Simulation summary

We ran r2SCAN+rVV10 on D0c Pt3Al and found that its D(E) averaged from about 0.4 eV below to about 0.4 eV above E_F is 0.479 states/eV per atom. When tetragonal ordered Cd0.5Zn0.5GeAs2 (space group #82) is calculated with PET-OMat-S (machine-learned potential), the cell volume per atom is 25.0 Å^3/atom. When the (100) surface of tetragonal Rh8Cu (space group #139) (8.0 Å film) is calculated with r2SCAN+D3(BJ), the computed bandgap energy is 0.00 eV. We ran DFT (PBEsol) on orthorhombic Cs2Se (space group #43) and found that its cell volume per atom is 46.0 Å^3/atom. When the (100) surface of monoclinic Au3InGaSb (space group #11) (7.7 Å film) is calculated with hybrid DFT (HSE06) (remark: doubtful: the k-mesh, or the interpolation on it, may be too coarse), the work function φ is 4.32 eV. We ran DFT (r2SCAN) on bcc Cr and found that its D(E) averaged from about 0.4 eV below to about 0.4 eV above E_F is 0.684 states/eV per atom. When the (010) surface of orthorhombic Cs2CaClI3 (space group #71) (15.1 Å film) is calculated with r2SCAN+D3(BJ) (remark: doubtful: it includes the strain energy of another functional's geometry), the γ_surf is 0.20 J/m². We ran HSE03 on cubic LaMn7O12 (space group #204) and found that its maximum local spin moment is 3.685 μ_B. In the lab, LaMn7O12 (C2/m) shows an ordered moment of 3.86 μB (for Mn, the largest, on the A-site manganese, at 1.5 K, by neutron diffraction, on a powder). We ran DFT (r2SCAN) on monoclinic MoMn2Si (space group #12) and found that its elastic-constant Debye temperature T_D is 608.1 K. We ran DFT (r2SCAN) on tetragonal Mg2Au2Ag (space group #127) and found that its cell parameter a is 7.517 Å, its lattice constant c is 3.259 Å, its density is 9.927 g/cc, its avg. NN distance r_NN is 2.737 Å and its shortest nearest-neighbor distance is 2.691 Å. When monoclinic BaScCuSe3 (space group #11) is calculated with TM (remark: doubtful: it includes the strain energy of another functional's geometry), the E_f is -1.54 eV per atom. We ran DFT (r2SCAN) on orthorhombic IrB2 (space group #59) and found that its E_f is -0.11 eV per atom. When the (001) surface of orthorhombic Pb2SnS3 (space group #71) (12.4 Å film) is calculated with DFT (LDA), the electron affinity is 3.55 eV. We ran DFT (PBEsol) on cubic La3ScAl4O12 (space group #229) and found that its cell volume per atom is 10.4 Å^3/atom. When a neutral Pd vacancy (site 3 of 4) in Ta2Pd9Ga (space group P4/mmm) (24-atom cell, from the pure elements) is calculated with DFT (r2SCAN), the formation enthalpy is 2.19 eV. When the (10-10) surface of rhombohedral La4AgZn2Al (space group #166) (4.6 Å film) is calculated with DFT (PBEsol), the D(E) averaged from about 0.2 eV below to about 0.2 eV above E_F is 1.271 states/eV per atom. We ran r2SCAN+rVV10 on Fe substituting for Ru in La3Ru (space group Pnma) (1 in 8) and found that its substitutional energy is 1.61 eV. We ran DFT (r2SCAN) on a H-on-O substitution (next to 1 Sn and 2 Ti) in tetragonal Sn2TiO4 (space group #135) (1 in 16) and found that its net spin magnetisation per cell is 1 μ_B and its maximum local spin moment is 0.367 μ_B. We ran DFT (LDA) on tetragonal Hf2FePdSb2 (space group #122) and found that its E_f is -0.69 eV per atom. We ran hybrid DFT (HSE06) on a neutral vacant S site in tetragonal ordered Mg0.5Cd0.5S (space group #115) (32-atom cell) and found that its computed widest DOS gap near the Fermi level E_F is 2.873 eV and its computed ε(lowest unoccupied) − ε(highest occupied) is 2.873 eV. We ran TASK on hexagonal GaTe (space group P63/mmc) and found that its computed widest DOS gap near the Fermi level E_F is 1.085 eV and its computed ε(lowest unoccupied) − ε(highest occupied) is 1.085 eV. In experiments on GaTe (P63/mmc), the smallest direct gap is 1.45 eV (film, optical transmission). We ran DFT (r2SCAN) on tetragonal NbRu3Ge2 (space group #123) and found that its cell parameter a is 3.005 Å and its lattice constant c is 9.491 Å. When the (010) surface of Ba3Sr3Mg2 (space group Immm) (8.9 Å film) is calculated with r2SCAN+SOC (remark: doubtful: it includes the strain energy of another functional's geometry), the γ_surf is 0.39 J/m². We ran DFT (r2SCAN) on orthorhombic TaSi (space group #62) and found that its cell volume per atom is 15.2 Å^3/atom.